First-principles data

cinnabar (mercuric sulfide) by r2SCAN+D4+SOC → V/N 24.4 Å^3/atom [measured: volume = 23.55 Å³/atom (diffraction)]
germanium monotelluride (GeTe) (space group Cmc2₁), keeping the SiTe lattice by DFT-LDA → DOS within ~0.2 eV of EF 0.222 states/eV per atom, avg. Fermi velocity vF 3.292 10⁵ m/s
δ-hafnium mononitride, shear strain of +5.4% between the [001] and [110] directions by vdW-DF3-opt2 (remark: without LO-TO splitting) → highest-frequency Γ mode without LO–TO splitting 496 cm-1
K₂PbTiTe₄ (space group P2/m) by GGA-PBEsol → bulk modulus B 29 GPa
ZnScSe₂ (space group R3̄m) by SCAN → formation enthalpy -1.10 eV atom⁻¹
FrKCl₂ (space group R3̄m) by GGA-PBEsol → average high-frequency dielectric constant 2.553, directionally averaged long-wavelength refractive index 1.598, double refraction (ne − no) 0.006
HfNi₆Sn (space group P4/mmm) by TM → formation enthalpy -0.40 eV atom⁻¹
Zr₂HfC₂N (space group P3̄m1) by GGA-PBEsol → V/N 12.3 Å^3/atom
CsKCaBrI₃ (space group Imm2), keeping the CsRbCaBrI₃ lattice by HSE → average nearest-neighbor distance 3.219 Å, ⟨d⟩ from the K site to its 9 NNs 4.050 Å
Ge₃SSe₂ (space group C2/c) by r²SCAN → lowest q = 0 optical phonon frequency ν_opt (minus sign if imaginary) -131.9 cm-1
InGaAl₃As₅ (space group R3m) by r²SCAN → formation enthalpy -0.53 eV atom⁻¹
Ce₂N₂S (space group P3̄m1) by PET-OMat-S (machine-learned potential) → Hill-averaged shear modulus GH 57.09 GPa, aggregate Young's modulus Y (VRH) 145.9 GPa, second-order elastic constant C11 184.7 GPa, second-order elastic constant C12 85.13 GPa, second-order elastic constant C13 68.99 GPa, second-order elastic constant C33 173.8 GPa
3R-molybdenum(IV) sulfide (space group R3m), +2% strain applied along the [11̄00] axis by HSE06+D3 (remark: without LO-TO splitting) → highest-frequency Γ mode without LO–TO splitting 491 cm-1 [measured: unstrained MoS2 (P63/mmc): highest zone-centre phonon = 470 cm⁻¹ (300 K, infrared reflectivity)]
TaIrSi (space group F-43m) by HSE → second-order elastic constant C44 124.4 GPa, ν (Hill average) 0.313, polycrystalline longitudinal sound velocity 5.360 km/s, speed of sound (shear waves, polycrystal) 2.799 km/s, θD^el 361.7 K
W3V (space group Cmmm) by GGA-PBEsol → theoretical E_gap 0.00 eV
Pd3PtS8 (space group P-3m1) by SCAN+rVV10 → formation enthalpy -0.40 eV atom⁻¹
ScTiP (space group P4/nmm) by GGA-PBEsol → V/N 16.1 Å^3/atom
SrHfV₂O₈ (space group C2/m), -0.75% strain applied along the [001] axis by r2SCAN0 → theoretical smallest valence-to-conduction band gap at the same k-point 5.740 eV
In2Ga3P3O3 (space group Pmm2) by MACE-MPA-0 (machine-learned potential) (remark: without LO-TO splitting) → highest-frequency Γ mode without LO–TO splitting 683 cm-1
KAgAcScSe4 (space group P2/m) by GGA-PBEsol → V/N 26.3 Å^3/atom
copper indium ditelluride (CuInTe₂) (space group I4̄2d), biaxial ε∥ = -1%, (110) plane by PET-OMAD-S (machine-learned potential) → V/N 29.4 Å^3/atom [measured: unstrained CuInTe2 (I-42d): volume = 29.33 Å³/atom (diffraction)]
TiNbSi₂ (space group Pmc2₁) by GGA-PBEsol (remark: without LO-TO splitting) → highest-frequency Γ mode without LO–TO splitting 459 cm-1
calcium metatantalate (CaTa₂O₆) (space group P4/mmm) by WC → theoretical smallest valence-to-conduction band gap at the same k-point 2.717 eV
Zn₂SnSiN₄ (space group Pm) by PET-OMAD-S (machine-learned potential) → formation enthalpy -0.32 eV atom⁻¹
Ru2CuAl (space group Fm-3m) by GGA-PBEsol (remark: without LO-TO splitting) → highest-frequency Γ mode without LO–TO splitting 339 cm-1
Sb₃As (space group R3̄m) by optB86b-vdW → V/N 29.1 Å^3/atom
Cs₂LiAlCl₆ (space group Fm3̄m), biaxial ε∥ = +0.75%, (111) plane by vdW-DF-cx → energy difference ΔE with respect to the unstrained lattice 0.575 meV atom⁻¹, average in-plane stress (tensile positive) 0.473 GPa
Ga₃P₂As (space group P3m1), biaxial ε∥ = -2.25%, (0001) plane by GGA-PBEsol → length of lattice vector a 3.808 Å, unit-cell parameter c 9.646 Å, density ρ 4.743 g cm⁻³, average nearest-neighbor distance 2.347 Å, minimum first-shell distance around As 2.381 Å, longest center-to-vertex distance in the As coordination polyhedron 2.439 Å
BaLuO₆Br (space group P312) by WC → lowest q = 0 optical phonon frequency ν_opt (minus sign if imaginary) -28.18 cm-1
TaPd₅ (space group Cmmm), biaxial ε∥ = +1.6%, (010) plane by r2SCAN+D3(BJ)+SOC → V/N 15.1 Å^3/atom
copper(II) oxide (CuO) (space group P4₂/mmc), biaxial ε∥ = +1.5%, (100) plane by PET-MAD-S 1.6 (machine-learned potential) → lowest q = 0 optical phonon frequency ν_opt (minus sign if imaginary) 169.5 cm-1
Sb₄S₂TeSe₃ (space group Pm) by rVV10 → Hill-averaged shear modulus GH 21.02 GPa, aggregate Young's modulus Y (VRH) 52.75 GPa, max. Γ phonon freq. (computed cell) 200.5 cm-1, alloy formation enthalpy from the R3̄m parent compounds Sb₂STe₂ and Sb₂SSe₂ 1.995 meV atom⁻¹, ν (Hill average) 0.255